Computed values

[DFT-LDA] tetragonal Au2PdIn in P4/mmm: density of states within about 0.2 eV of the Fermi level = 0.404 states/eV per atom, mean Fermi velocity = 7.352 10⁵ m/s
[DFT (PBE)] rhombohedral Ni3CuAl4 in R-3m, +2% biaxial strain in the (0001) plane, other dimensions held: density of states within about 0.2 eV of the Fermi level = 0.348 states/eV per atom
[DFT (PBEsol)] orthorhombic LiNb2O5 in Cmmm, +2.25% uniaxial strain along [010]: density of states within about 0.2 eV of the Fermi level = 0.221 states/eV per atom, energy relative to the unstrained cell = 4.891 meV/atom, uniaxial stress, positive in tension = 5.584 GPa
[DFT (PBEsol)] orthorhombic Ag3AuCu2Sn2 in Amm2, at 15 GPa: density of states within about 0.2 eV of the Fermi level = 0.250 states/eV per atom
[DFT (r2SCAN)] tetragonal CoNiSi4 in P4/mmm, +2% uniaxial strain along [001], other dimensions held: density of states within about 0.2 eV of the Fermi level = 0.192 states/eV per atom
[DFT (PBE)] NiAs-type MoN in P63/mmc: density of states within about 0.2 eV of the Fermi level = 0.486 states/eV per atom, mean Fermi velocity = 6.852 10⁵ m/s
[DFT (PBEsol)] tetragonal Mn2Cu3 in I4/mmm: density of states within about 0.2 eV of the Fermi level = 0.628 states/eV per atom, spin polarisation near the Fermi level = -42.02 %, largest spin moment on one atom = 3.453 μB
[MS2] MgCd in P3m1, +4.5% biaxial strain in the (0001) plane (remark: doubtful: the k-mesh, or the interpolation on it, may be too coarse): density of states within about 0.2 eV of the Fermi level = 0.398 states/eV per atom
[DFT (PBE)] rhombohedral Hf2Zr2CN2 in R3m, +1.5% biaxial strain in the (0001) plane, other dimensions held: density of states within about 0.2 eV of the Fermi level = 0.470 states/eV per atom, energy relative to the unstrained cell = 8.881 meV/atom, mean in-plane stress, positive in tension = 6.526 GPa
[DFT-LDA] tetragonal CoNiZnSn in P4mm, +1.2% biaxial strain in the (001) plane: density of states within about 0.2 eV of the Fermi level = 0.698 states/eV per atom, spin polarisation near the Fermi level = 0.95 %, largest spin moment on one atom = 0.479 μB
[DFT (PBE)] orthorhombic LiPdCu in Imma, on the lattice of LiAuCu: density of states within about 0.2 eV of the Fermi level = 0.336 states/eV per atom
[DFT (PBE)] FePt in Pm-3m (remark: not the ground state): density of states within about 0.2 eV of the Fermi level = 1.395 states/eV per atom, mean Fermi velocity = 3.041 10⁵ m/s, spin polarisation near the Fermi level = -81.08 %, largest spin moment on one atom = 3.097 μB [expt.: FePt (P4/mmm): ordered moment 2.8 μB (for Fe)]
[DFT-LDA] trigonal InGaNSb in P3m1, -1% biaxial strain in the (0001) plane: density of states within about 0.2 eV of the Fermi level = 0.215 states/eV per atom, mean in-plane stress, positive in tension = -1.464 GPa
[vdW-DF] tetragonal Sr2TiRuO6 in I4/m: density of states within about 0.2 eV of the Fermi level = 0.270 states/eV per atom, spin polarisation near the Fermi level = -87.30 %, largest spin moment on one atom = 1.308 μB
[LDA (VWN)] Ni in Fm-3m: density of states within about 0.2 eV of the Fermi level = 1.690 states/eV per atom, mean Fermi velocity = 2.810 10⁵ m/s, spin polarisation near the Fermi level = -78.96 %, largest spin moment on one atom = 0.628 μB [expt.: ordered moment 0.6 μB (fcc, for Ni, 0 K, neutron diffraction)]
[r2SCAN+rVV10] HfNb4C2N3 in R3m: density of states within about 0.2 eV of the Fermi level = 0.314 states/eV per atom
[DFT (r2SCAN)] tetragonal ordered PbGe0.5Sn0.5 in P-4m2: density of states within about 0.2 eV of the Fermi level = 0.172 states/eV per atom, mean Fermi velocity = 6.459 10⁵ m/s
[r2SCAN+rVV10] monoclinic PtSSe in C2/m, +4.5% biaxial strain in the (010) plane (remark: doubtful: the result may owe much to the strain of another method's geometry): density of states within about 0.2 eV of the Fermi level = 0.083 states/eV per atom
[DFT (PBE)] hexagonal MnAu3B2C2 in P-6m2, on the lattice of MnRh3B2C2: density of states within about 0.2 eV of the Fermi level = 0.353 states/eV per atom, spin polarisation near the Fermi level = -27.41 %, largest spin moment on one atom = 1.194 μB
[TPSS] cubic MnFe3N in Pm-3m, -1% uniaxial strain along [110]: density of states within about 0.2 eV of the Fermi level = 0.606 states/eV per atom, spin polarisation near the Fermi level = -42.67 %, largest spin moment on one atom = 3.639 μB
[r2SCAN+rVV10] hexagonal TaReSe4 in P-6m2: density of states within about 0.2 eV of the Fermi level = 0.720 states/eV per atom
[DFT-LDA] orthorhombic Sc2ZrAs2S2 in Pmmm, +3% biaxial strain in the (010) plane: density of states within about 0.2 eV of the Fermi level = 0.408 states/eV per atom, energy relative to the unstrained cell = 28.13 meV/atom, mean in-plane stress, positive in tension = 6.792 GPa
[WC] monoclinic W2MoGe2Si4 in C2/m: density of states within about 0.2 eV of the Fermi level = 0.116 states/eV per atom
[WC] trigonal HfTiVN3 in P3m1: density of states within about 0.2 eV of the Fermi level = 0.495 states/eV per atom
[DFT-LDA] tetragonal Nb2Se5 in I4/mmm, at 7.5 GPa: density of states within about 0.2 eV of the Fermi level = 0.688 states/eV per atom
[DFT (PBE)] monoclinic Ta2Nb4C3 in C2/m, C2/m order with 50% unlike pairs: density of states within about 0.2 eV of the Fermi level = 0.357 states/eV per atom
[PBEsol+D3(BJ)] hexagonal BaTl2 in P6_3/mmc, +1.5% biaxial strain in the (0001) plane (remark: doubtful): density of states within about 0.2 eV of the Fermi level = 0.183 states/eV per atom
[DFT (PBEsol)] trigonal TaWMo2C4 in P3m1, on the lattice of TaWMo2N4: density of states within about 0.2 eV of the Fermi level = 0.365 states/eV per atom
[DFT (PBEsol)] TiSe2, sheet: density of states within about 0.2 eV of the Fermi level = 0.280 states/eV per atom
[DFT (PBEsol)] orthorhombic Ag3Sb in Pmm2, +1.6% uniaxial strain along [100]: density of states within about 0.2 eV of the Fermi level = 0.278 states/eV per atom, mean Fermi velocity = 9.225 10⁵ m/s, energy relative to the unstrained cell = 1.015 meV/atom, uniaxial stress, positive in tension = 0.913 GPa
[PBE+D2] orthorhombic ScNbSi2 in Amm2, on the lattice of ScNbGe2: density of states within about 0.2 eV of the Fermi level = 0.621 states/eV per atom, mean Fermi velocity = 3.547 10⁵ m/s
[DFT-LDA] trigonal TiMoN2 in P-3m1, on the lattice of HfMoN2 (remark: doubtful): density of states within about 0.2 eV of the Fermi level = 0.300 states/eV per atom